HfSiO4 (hafnium silicate) in I41/amd, (110) plane strained biaxially by +1%
functional: HSE06
remark: without LO-TO splitting
top zone-centre optical mode: 1015 cm-1
experiment: unstrained HfSiO4 (I41/amd): highest zone-centre phonon = 1018 cm⁻¹ (Raman spectroscopy)

Au2SiSe3 in Cc
functional: AM05
harmonic mean of the directional hole effective masses: 0.672 mₑ

NiPtPd8Bi2 in C2/m, under 3 GPa
functional: r²SCAN+SOC
calculated E_gap: 0.00 eV

Cu2CdGeSe3Te in Cm, ε_[010] = -1%, uniaxial
functional: MACE-MPA-0 (machine-learned potential)
remark: without LO-TO splitting
top zone-centre optical mode: 226 cm-1

BaMgNF in P4/nmm
functional: PBEsol
remark: doubtful
harmonic mean of the directional hole effective masses: 1.745 mₑ

Hf3Ru2Au in P4/mmm, lattice parameters set to Hf3Ru2Cu values
functional: r2SCAN
calculated E_gap: 0.00 eV

InAlP2 in I-42d, -1.5% biaxial strain in the (001) plane
functional: LDA
cell volume per atom: 21.9 A^3/atom

Cs2Rb2OBr2 in I4/mmm
functional: PBEsol
remark: doubtful
harmonic mean of the directional hole effective masses: 1.246 mₑ

ZrGeO4 (zirconium germanate) in Cmmm
functional: PBEsol
harmonic mean of the directional hole effective masses: 1.701 mₑ
Hill shear modulus: 109.7 GPa
aggregate Young's modulus Y (VRH): 282.7 GPa
Poisson's ratio (Voigt–Reuss–Hill average): 0.289
polycrystalline longitudinal sound velocity: 8.066 km s⁻¹

Sr2CN2F2 in P-3m1, ε_[1-100] = -0.5%, uniaxial
functional: optB88-vdW
lowest optical-branch frequency at the BZ center (negative for an imaginary mode): 67.63 cm-1

BaRh3B2 in P6/mmm, (0001) plane strained biaxially by +1%
functional: optB88-vdW
cell volume per atom: 14.5 A^3/atom

FeNi4 in Immm, +3% (100) biaxial strain, out-of-plane dimension fixed
functional: WC
density of states within about 0.2 eV of the Fermi energy: 1.241 states/eV per atom
spin polarization near the Fermi level: -73.29 %
maximum site-projected spin moment: 2.781 μ_B

PtCu4 in I4/m
functional: EAM (force field)
bulk modulus B0: 155 GPa

monoclinic aluminum niobate in C2/m
functional: HSE06
remark: doubtful: it includes the strain energy of another functional's geometry
formation energy from the elements: -3.01 eV per atom

Ca3MgPAsI2 in Pm
functional: PET-MAD-S 1.6+D3(BJ) (machine-learned potential)
vt (polycrystal): 2.381 km s⁻¹
elastic Debye temperature θD: 256.9 K

Pd9AlIn2 in Immm
functional: PBEsol
density of states within about 0.4 eV of the Fermi energy: 0.557 states/eV per atom

Mn3FeB4 in Pm
functional: BEEF-vdW
cell volume per atom: 8.3 A^3/atom

TiSiO4 (titanium orthosilicate) in F-43m, (001) plane strained biaxially by +3%
functional: r2SCAN
cell volume per atom: 20.8 A^3/atom

GeAsSe in Pnna, +1.5% uniaxial strain along [010]
functional: r²SCAN+D3(BJ)
cell volume per atom: 25.8 A^3/atom
experiment: unstrained GeAsSe (Pnna): volume = 24.94 Å³/atom (diffraction)

SnCd2ZnO4 in Imma
functional: MACE-MPA-0 (machine-learned potential)
bulk modulus B0: 82 GPa

Cd2HfO4 in C2/m
functional: PBEsol
bulk modulus B0: 82 GPa

TiCu3 in Fm-3m
functional: HSE06
density of states within about 0.2 eV of the Fermi energy: 0.684 states/eV per atom
average band velocity magnitude at EF: 3.919 10⁵ m/s
Hill shear modulus: 35.33 GPa
aggregate Young's modulus Y (VRH): 97.77 GPa
elastic constant C11: 225.7 GPa
elastic constant C12: 59.20 GPa

PtZnAgSb in F-43m
functional: r2SCAN
formation energy from the elements: 0.07 eV per atom

ordered LiTe0.75S0.25 in P1
functional: PBEsol
polycrystalline longitudinal sound velocity: 3.306 km s⁻¹
vt (polycrystal): 1.712 km s⁻¹
elastic Debye temperature θD: 197.4 K

Zr3Te in P4/mmm
functional: r2SCAN
density of states within about 0.2 eV of the Fermi energy: 1.128 states/eV per atom
Drude plasma energy ħω_p averaged over directions: 5.513 eV
ħω_p,ab: 5.846 eV
ωp ∥ c: 4.777 eV
direction-averaged ρλ: 9.292 10⁻¹⁶ Ω m²
in-plane ρλ product: 8.658 10⁻¹⁶ Ω m²

Ca3Ag2Si in P4/mmm
functional: AM05
formation energy from the elements: -0.30 eV per atom

IrNi in Pm-3m, on the lattice of IrAl
functional: HSE06
calculated E_gap: 0.00 eV

ordered Ta0.5Nb0.5Ni in P4/mmm, lattice parameters set to TaNbRu2 values
functional: WC
density of states within about 0.2 eV of the Fermi energy: 1.483 states/eV per atom
average band velocity magnitude at EF: 2.642 10⁵ m/s

K5AuAs2 in R-3m
functional: PBEsol
cell volume per atom: 31.3 A^3/atom
experiment: K5AuAs2 (P63/mmc): volume = 34.15 Å³/atom (diffraction)

CdFe2SiP in I4mm
functional: PBEsol
cell volume per atom: 13.3 A^3/atom

Ti2ZnN in R-3m
functional: vdW-DF-C09
formation energy from the elements: -1.34 eV per atom

MnHfSb2 in P-3m1
functional: mTASK
density of states within about 0.4 eV of the Fermi energy: 0.265 states/eV per atom
spin polarization near the Fermi level: -7.51 %
maximum site-projected spin moment: 4.356 μ_B